crystal & symmetry & system & theory & remark & result & experiment \\
\hline
ordered Sn0.1Si0.4Ge0.5 & R3m, rhombohedral & -1.5% biaxial strain parallel to (10-10) & AM05 & - & density of states within about 0.2 eV of the Fermi level 0.050 states/eV per atom & - \\
CuZn3Sn2 & Pmm2, orthorhombic & +1.5% biaxial strain parallel to (100) & PBEsol & - & density of states within about 0.2 eV of the Fermi level 0.307 states/eV per atom; mean in-plane stress, positive in tension 2.020 GPa & - \\
Ba2CrReO6 & Fm-3m, cubic & - & revTPSS & doubtful & density of states within about 0.2 eV of the Fermi level 0.289 states/eV per atom; spin polarisation near the Fermi level -100 %; largest spin moment on one atom 2.440 μB & - \\
ordered In0.5Al0.5 & R-3m, rhombohedral & under an applied pressure of 2 GPa & PBEsol & - & density of states within about 0.2 eV of the Fermi level 0.430 states/eV per atom; mean Fermi velocity 13.71 10⁵ m/s & - \\
WAs2 & C2/m, monoclinic & -2.4% (010) biaxial strain, out-of-plane dimension fixed & PBE & - & density of states within about 0.2 eV of the Fermi level 0.381 states/eV per atom; mean in-plane stress, positive in tension -10.72 GPa & - \\
Hf4TiCN4 & R3m, rhombohedral & -3% biaxial strain parallel to (10-10) & PBE & - & density of states within about 0.2 eV of the Fermi level 0.269 states/eV per atom; energy relative to the unstrained cell 34.90 meV/atom; mean in-plane stress, positive in tension -16.96 GPa & - \\
ScTi6Nb & P-6m2, hexagonal & [1-100], [0001] shear strain component = +1.5% & PBE & - & density of states within about 0.2 eV of the Fermi level 1.118 states/eV per atom & - \\
C38-type MnAlGe & - & uniaxial [001] strain of -1% & PBEsol & - & density of states within about 0.2 eV of the Fermi level 0.557 states/eV per atom; spin polarisation near the Fermi level -54.09 %; largest spin moment on one atom 1.741 μB; energy relative to the unstrained cell 1.081 meV/atom; uniaxial stress, positive in tension -2.269 GPa & unstrained MnAlGe (P4/nmm): ordered moment = 1.4 μB (powder, for Mn, neutron diffraction) \\
ordered PtGe0.25Si0.75 & Pm, monoclinic & - & PBE & - & density of states within about 0.2 eV of the Fermi level 0.231 states/eV per atom & - \\
LaInGa & P-6m2, hexagonal & +0.75% biaxial strain parallel to (10-10) & PBEsol & - & density of states within about 0.2 eV of the Fermi level 0.551 states/eV per atom; mean Fermi velocity 4.990 10⁵ m/s; energy relative to the unstrained cell 0.978 meV/atom; mean in-plane stress, positive in tension 0.928 GPa & - \\
delafossite PdCoO2 & - & uniaxial [11-20] strain of -1% & PBEsol & doubtful & density of states within about 0.2 eV of the Fermi level 0.176 states/eV per atom & - \\
ScZnGe & P-62m, hexagonal & - & LDA & - & density of states within about 0.2 eV of the Fermi level 0.790 states/eV per atom & - \\
HfWO4 & I-4m2, tetragonal & at the lattice parameters of HfTiO4 & PBE & - & density of states within about 0.2 eV of the Fermi level 0.485 states/eV per atom & - \\
SrCdPCl & Pmm2 & on the lattice of CaCdPCl & PBE & - & density of states within about 0.2 eV of the Fermi level 0.087 states/eV per atom; shear modulus (Hill average) 16.33 GPa; Young's modulus (Hill average) 44.49 GPa; Poisson's ratio (Hill average) 0.363; longitudinal speed of sound in a polycrystal 4.080 km/s; transverse speed of sound in a polycrystal 1.895 km/s & - \\
CrFeAs2 & P-3m1 & +0.5% biaxial strain in the (0001) plane & WC & - & density of states within about 0.2 eV of the Fermi level 0.662 states/eV per atom; mean Fermi velocity 3.359 10⁵ m/s; spin polarisation near the Fermi level 42.19 %; largest spin moment on one atom 2.477 μB & - \\
ordered Sn0.5Ge0.5 & I-4m2, tetragonal & +0.5% biaxial strain parallel to (110) & LDA (VWN) & - & density of states within about 0.2 eV of the Fermi level 0.465 states/eV per atom; mean Fermi velocity 11.97 10⁵ m/s & - \\